Calculated properties

Ba2PtCu [#160], (0001)-plane biaxial strain: -2.25% by r2SCAN+SOC -> atomic volume 35.6 Å3/atom
AsS [#164] by r2SCAN+D3(BJ) -> atomic volume 20.8 Å3/atom [experimental value: AsS (P21/c): volume = 25.04 Å³/atom (diffraction)]
C8H5BrN4 [P-1], at 3 GPa by vdW-DF3-opt2 -> atomic volume 9.6 Å3/atom
ZrTa2Si2 [#127] by MACE-MPA-0 (machine-learned potential) -> atomic volume 16.4 Å3/atom
La2Fe2CoPtB4 [#21], -0.75% strain applied along the [001] axis by DFT-HSE06 -> atomic volume 13.9 Å3/atom
CrFe3 [#166] by DFT-PBEsol -> atomic volume 10.8 Å3/atom
ScAg2SbS4 [P2/m] by PET-MAD-S 1.6+D3(BJ) (machine-learned potential) -> atomic volume 20.0 Å3/atom
BiSeCl [#11] by rev-vdW-DF2 -> atomic volume 29.9 Å3/atom
Ga3N2As [#119] by PET-OMAD-S (machine-learned potential) -> atomic volume 14.5 Å3/atom
Hf2NbMn3 [R-3m] by DFT-r2SCAN -> atomic volume 16.2 Å3/atom
YSc7N8 [#166] by SevenNet-0 (machine-learned potential) -> atomic volume 11.9 Å3/atom
RbCdCl2Br [#123] by DFT-r2SCAN -> atomic volume 30.0 Å3/atom
Ag2SnSiTe4 [P1], +4.5% uniaxial strain along [010] by DFT-PBEsol -> atomic volume 30.2 Å3/atom
CsKSe [P4/nmm] by optB88-vdW -> atomic volume 39.0 Å3/atom
alpha-NiS [#194], (0001)-plane biaxial strain: -1.5% by DFT (LDA) -> atomic volume 12.1 Å3/atom [experimental value: unstrained NiS (P63/mmc): volume = 13.71 Å³/atom (300 K, diffraction)]
TiAg5 [#123] by EAM (force field) -> atomic volume 17.3 Å3/atom